{"formula": "gallium mononitride", "expt.": "band gap = 3.5 eV (bulk)", "xc": "HSE", "calculated VBM–CBM gap [eV]": 3.43}
{"formula": "Co2PtSi6", "sg": "P-3m1, #164", "case": "with the lattice vectors of Co2NiSi6", "xc": "GGA-PBEsol", "near-Fermi-level density of states (DOS, window half-width ≈ 0.2 eV) [states/eV per atom]": 0.226}
{"formula": "AgCuCl2", "sg": "P3m1", "case": "-2.4% biaxial strain in the (0001) plane", "xc": "GFN1-xTB (tight binding)", "volume per atom [A^3/atom]": 23.2}
{"formula": "GaSc3N4", "sg": "Pmm2", "xc": "HSE", "calculated direct band gap [eV]": 2.333}
{"formula": "CuMnSb", "sg": "I-4m2", "case": "-1% biaxial strain in the (100) plane", "expt.": "unstrained CuMnSb (cubic half-Heusler, F-43m): ordered moment = 3.9 μB (for Mn)", "xc": "GGA-PBE", "largest local spin magnetic moment μ_spin [μB]": 3.883, "ΔE vs. the undeformed cell [meV/atom]": 1.632, "direction-averaged in-plane stress σip (positive for tension) [GPa]": -1.430}
{"formula": "LaO6Ru2Sc", "sg": "R3, #146", "xc": "MACE-MPA-0 (machine-learned potential)", "G_VRH [GPa]": 32.75, "Hill Young's modulus EH [GPa]": 91.39, "C11 [GPa]": 233.9, "C12 [GPa]": 158.5, "C13 [GPa]": 136.8, "C33 [GPa]": 129.3}
{"formula": "Al5Au4Ga3", "sg": "P-43m, #215", "xc": "SCAN", "remark": "doubtful: it includes the strain energy of another functional's geometry", "formation energy per atom [eV per atom]": -0.58}
{"formula": "Al3GaO6", "sg": "R3, #146", "xc": "r²SCAN", "volume per atom [A^3/atom]": 8.8}
{"formula": "Ta2O5", "sg": "Cmmm", "xc": "GGA-PBE", "E − E(Pmmn) [meV/atom]": 0.35}
{"formula": "MgPb2Se2Te", "sg": "P-3m1, #164", "case": "uniaxial strain ε = +2.4% along [0001]", "xc": "r²SCAN", "remark": "without LO-TO splitting", "highest Γ-point phonon frequency [cm⁻¹]": 215}
{"formula": "Ge5SiSn2", "sg": "R3m, #160", "xc": "r²SCAN", "near-Fermi-level density of states (DOS, window half-width ≈ 0.2 eV) [states/eV per atom]": 0.028}
{"formula": "Ba3PbHf2O9", "sg": "P4/mmm", "xc": "MACE-MPA-0 (machine-learned potential)", "volume per atom [A^3/atom]": 15.4}